DFT results

Compound & Symmetry & System & Method & Remark & Result & observed \\
\hline
Li$_{7}$O$_{2}$I$_{3}$ & #139 & - & DFT-LDA & doubtful: it includes the strain energy of another functional's geometry & ΔE$_{f}$ -1.77 eV per atom & - \\
Ag$_{6}$AsPS$_{8}$ & #6 & uniaxial ε_[100] = -2.4%, ε$_{⊥}$ = 0 & DFT (PBEsol) & without LO-TO splitting & maximum zone-center phonon frequency (no LO-TO splitting) 509 cm⁻¹ & - \\
Sr$_{3}$CaSn$_{2}$O$_{8}$ & #6 & - & HSE06 hybrid DFT & - & average electron effective mass 0.37 mₑ & - \\
Ti$_{2}$NbCu$_{3}$ & #187 & - & vdW-DF3-opt1 & - & mean density of states in a window of roughly ±0.2 eV centred on E$_{F}$ 1.037 states/eV per atom & - \\
silver aluminum sulfide (AgAlS$_{2}$) & #166 & - & HSE06 hybrid DFT & - & calculated bandgap energy 2.55 eV & AgAlS2 (chalcopyrite, I-42d): band gap 3.13 eV \\
PdCd$_{2}$ & #164 & - & SevenNet-0 (machine-learned potential) & - & ΔE$_{f}$ -0.22 eV per atom & - \\
LaNbO4 & I41/a & +3% uniaxial strain along [001] & r2SCAN meta-GGA & - & lowest q = 0 optical phonon frequency ν$_{opt}$ (minus sign if imaginary) 81.82 cm⁻¹; ⟨ε$_{∞}$⟩ 4.274; polarization-averaged long-wavelength refractive index 2.067; signed birefringence (n$_{ε}$ − n$_{ω}$) -0.046 & unstrained LaNbO4 (fergusonite, C2/c): refractive index 2.094 (single crystal, middle principal value) \\
TaTiMo$_{2}$ & #65 & - & PET-OMat-S (machine-learned potential) & - & ΔE$_{f}$ -0.07 eV per atom & - \\
LiBa$_{2}$AgAs$_{2}$ & #187 & - & PET-OMAD-S+D3(BJ) (machine-learned potential) & without LO-TO splitting & maximum zone-center phonon frequency (no LO-TO splitting) 361 cm⁻¹ & - \\
ecandrewsite (zinc metatitanate) & - & - & PBEsol+DMFT & - & maximum long-time d-shell magnetic moment in the paramagnetic phase 0.039 Bohr magnetons; largest instantaneous d-electron local moment 1.172 Bohr magnetons & - \\
Fr2Ga2Bi2O & C2/m & - & HSE06 hybrid DFT & - & crystallographic density D$_{x}$ 7.148 g/cm^3; average distance from each atom to its closest neighbor 2.592 Å; a 13.20 Å; lattice parameter b 4.593 Å; lattice constant c 9.152 Å; conventional unit cell angle β 121.4 deg & - \\
1T-tantalum diselenide & - & uniaxial strain ε = +2% along [1-100] & r²SCAN+D3(BJ) & - & mean atomic volume 22.2 Å3/atom & unstrained TaSe2 (P63/mmc): volume 21.67 Å³/atom (diffraction) \\
Pt$_{4}$Pd$_{6}$LiAg & #139 & - & MACE-MPA-0 (machine-learned potential) & without LO-TO splitting & maximum zone-center phonon frequency (no LO-TO splitting) 300 cm⁻¹ & - \\
V$_{3}$Cr$_{5}$ & #123 & - & mBEEF & - & ΔE$_{f}$ 0.07 eV per atom & - \\
SrZn2GaSi & I4mm & - & HSE06 hybrid DFT & - & calculated bandgap energy 0.00 eV & - \\
MgZr$_{3}$ & #194 & - & SG4 & doubtful: the average over energy may be far from the value at the Fermi level itself, and can even change the other way & mean density of states in a window of roughly ±0.2 eV centred on E$_{F}$ 1.238 states/eV per atom & - \\
LiYTe$_{2}$ & #141 & - & r2SCAN meta-GGA & - & hole effective mass (harmonic mean over directions) 0.348 mₑ & - \\
MgAgSe$_{2}$O$_{6}$ & #12 & uniaxial strain ε = -1.2% along [100] & SCAN & - & calculated bandgap energy 0.00 eV & - \\
Ca$_{2}$La$_{4}$Sn$_{2}$CN & #139 & - & PET-MAD-S 1.6 (machine-learned potential) & - & ΔE$_{f}$ -0.88 eV per atom & - \\
Mg$_{4}$CuSi & #97 & - & DFT-LDA & - & mean atomic volume 17.7 Å3/atom & - \\
Zr4V4Al3Ga & Amm2 & - & DFT (PBEsol) & - & mean density of states in a window of roughly ±0.4 eV centred on E$_{F}$ 1.001 states/eV per atom & - \\
HfZrZnGa & #22 & - & r²SCAN+SOC & - & mean atomic volume 18.1 Å3/atom & - \\
Na$_{2}$HgSiS$_{4}$ & #121 & - & HISS+SOC & - & calculated bandgap energy 2.92 eV & - \\
BaSrIn$_{4}$O$_{8}$ & #6 & - & HSE06 hybrid DFT & - & calculated bandgap energy 3.61 eV & - \\
half-Heusler HfPdSn & - & +1.2% equibiaxial strain in (111) & HSE06 hybrid DFT & - & calculated bandgap energy 0.46 eV & - \\
TiMo3Si2C6 & P3m1 & -1.5% uniaxial strain along [0001] & r2SCAN meta-GGA & - & mean atomic volume 11.9 Å3/atom & - \\
brownmillerite-type Sr$_{2}$In$_{2}$O$_{5}$ & - & uniaxial strain ε = +2% along [001] & DFT (PBEsol) & doubtful & ⟨ε$_{∞}$⟩ 4.335; polarization-averaged long-wavelength refractive index 2.082 & - \\
Ti3MoWAl & I4/mmm & - & r²SCAN+rVV10 & - & mean atomic volume 15.9 Å3/atom & - \\
Ba2LaTaO6 & R-3 & +2.4% uniaxial strain along [1-100], other dimensions held & r2SCAN meta-GGA & - & lowest q = 0 optical phonon frequency ν$_{opt}$ (minus sign if imaginary) 44.95 cm⁻¹ & - \\
Sn$_{4}$S$_{6}$SeTe & #160 & - & HSE06 hybrid DFT & - & calculated bandgap energy 1.00 eV & - \\
eta-manganese(II) nitride & - & - & MS-B86bl & - & mean density of states in a window of roughly ±0.4 eV centred on E$_{F}$ 0.411 states/eV per atom; maximum spin magnetic moment on a single atom 3.456 Bohr magnetons & ordered moment 3.4 μB (for Mn, 11 K, neutron powder diffraction) \\
TiCuAl$_{4}$ & #123 & - & DFT (PBEsol) & without LO-TO splitting & maximum zone-center phonon frequency (no LO-TO splitting) 331 cm⁻¹ & - \\